First-principles data

Within r2SCAN+rVV10, Na2Si4O9 [P-1, #2] is found to have a shear modulus of 24 GPa and a modulus of elasticity in tension of 57 GPa.
Within DFT-r2SCAN, orthorhombic-I ZrO2 is found to have a surface energy weighted by Wulff facet area fractions of 1.27 J/m², a fraction of the Wulff shape covered by the predominant {hkl} family of 52 %, a flatness of the Wulff construction of 1.02, an elongation of the equilibrium crystal shape of 1.02, a sphericity (Wulff construction) of 0.91 and a nanoparticle formation energy (size 5 nm) of -3.610 eV atom⁻¹. Measurements on ZrO2 (amorphous) find a mean surface energy of 0.5 J/m² (surface in air, drop solution calorimetry).
KPtBi [Cmcm, #63] was studied in r2SCAN+rVV10, where its average volume per atom equals 30.0 Å³ per atom.
Within DFT-r2SCAN, the (111) surface of TiPd3Zn2 [P2/m] is found to have a surface energy per unit area of 1.32 J/m².
Within r2SCAN+rVV10, the (10-1) surface of YAl3N4 [Cm] is found to have a surface energy per unit area of 1.61 J/m².
Within r2SCAN+rVV10, Mg2V2O7 [P-3, #147] is found to have an average volume per atom of 10.8 Å³ per atom. Measurements on Mg2V2O7 (P-1) find a volume of 12.13 Å³/atom (diffraction).
Within G0W0 with spin-orbit coupling, InAsO3 [Pnma, #62] is found to have a calculated electronic band gap of 3.88 eV.
PtSe4 [P21/c, #14] was studied in r2SCAN+D4, where its D_calc equals 7.39 g/cm^3, its E_hull (compound itself excluded from the hull) equals 66 meV per atom and its electronic DOS g(EF) equals 0.21 per eV per atom.
Be3ScN3 [R-3, #148] was studied in DFT-HSE06, where its calculated electronic band gap equals 3.19 eV.
The (401) surface of Mo4Cr4Mn4Si23 [C2] (no spin) was studied in DFT-r2SCAN, where its surface energy per unit area equals 1.97 J/m².
AlV3O9 [P-6c2] was studied in r2SCAN+U, where its magnetic moment equals 0.00 μB per atom.
Within HSEsol, Mg9Zn2GaSe12 [Cm, #8] is found to have an average volume per atom of 25.2 Å³ per atom.
Within r2SCAN+U, Ni11Mn2O13 [P-1, #2] is found to have a largest local moment of 4.17 Bohr magnetons and a magnetic energy difference ΔE = E_other − EFM (lowest-energy other order) of -102 meV per magnetic atom.
Pb2ThO4 [P42/mbc] was studied in r2SCAN+U, where its ΔEf equals -2.42 eV atom⁻¹.
K2Ir2PtGe3 [Cmcm, #63] was studied in DFT-r2SCAN, where its average volume per atom equals 22.9 Å³ per atom.
Y2Se3 [P-3m1, #164] was studied in G0W0 with spin-orbit coupling, where its calculated electronic band gap equals 2.89 eV.
CrSi [P4/nmm] was studied in DFT-PBEsol, where its ΔEf equals -0.37 eV atom⁻¹. Experiment gives CrSi (P213) a formation enthalpy of -15 kcal/mol (298 K).
Within r2SCAN+rVV10, ordered MgSe0.5S0.5 [P-6m2, #187] is found to have a ΔEf of -1.55 eV atom⁻¹.
Ga3RhO6 [C2/m, #12] was studied in DFT-r2SCAN, where its calculated electronic band gap equals 1.83 eV.
Within DFT-r2SCAN, Ni9CuZn8TlTe2 [I-4m2, #119] (remark: the magnetic order is undecided) is found to have a magnetic moment of 0.03 μB per atom.
Ni3(BO3)2 kotoite was studied in r2SCAN+U, where its ΔEf equals -1.90 eV atom⁻¹.
Within DFT-r2SCAN, CoAs [P63/mmc, #194] is found to have a shear modulus of 85 GPa and a modulus of elasticity in tension of 214 GPa.
Within DFT-r2SCAN, a (111)-oriented surface of Hf3N4 [Pnma, #62] is found to have a surface energy per unit area of 2.04 J/m².
A (111)-oriented surface of Fe3InN [Pm-3m, #221] was studied in DFT-r2SCAN, where its surface energy per unit area equals 1.27 J/m².